Simulation summary

LiTcF6 in Fm-3m by AM05 => ν (Hill average) 0.283, v_L (polycrystal) 4.010 km s⁻¹, v_t (polycrystal) 2.207 km s⁻¹, elastic-constant Debye temperature T_D 296.0 K
Mg1 S1 Se1 Zn1 in #160, +3% biaxial strain in the (10-10) plane by r²SCAN => total energy per atom referenced to zero strain 12.80 meV per atom, average in-plane stress (tensile positive) 2.951 GPa
cubic Laves phase ZrCo2, +1.6% uniaxial strain along [001] by MS2 => V/N 13.3 Å³ per atom; vs measured: unstrained ZrCo2 (Fd-3m): volume 13.89 Å³/atom (diffraction)
Ni2 Sn1 Zr2 in #65 by rev-vdW-DF2 => V/N 17.5 Å³ per atom; vs measured: Ni2 Sn1 Zr2 (P4/mbm): volume 17.05 Å³/atom (diffraction)